Computed values

HSE gives CSe2 (C2221, #20) a computed smallest direct gap of 1.622 eV.
mBEEF gives MgZn4O5 (R-3m, #166) a computed smallest direct gap of 2.151 eV. Experiment gives Zn0.8Mg0.2O (alloy, Fm-3m) a smallest direct gap of 4.73 eV (film, abstract says band gap).
PBE0 gives YGaSe3 (P3m1, #156) (at the lattice parameters of YInSe3) a computed smallest direct gap of 1.427 eV.
HSE predicts that KNaTeBr6 (P312, #149) (-0.5% axial strain in the [11-20] direction) has a computed smallest direct gap of 3.312 eV.
GW (G0W0@r²SCAN) predicts that Mg2HfO4 (C2/m, #12) has a computed smallest direct gap of 6.054 eV.
LDA predicts that NOCl (P21/c, #14) has a computed smallest direct gap of 1.644 eV.
HSE06+D3(BJ) predicts that Rh3P3I5Cl (P31m, #157) has a computed smallest direct gap of 0.561 eV.
M06-SX gives Mg2Cd2ZnTe5 (Imm2, #44) a computed smallest direct gap of 2.314 eV.